Calculated properties

Within r²SCAN+D4, Ba3GeS5 (Pnma) is found to have a volume per atom of 28 Å³/atom. In experiments on it, the volume is 27.49 Å³/atom (296 K, diffraction).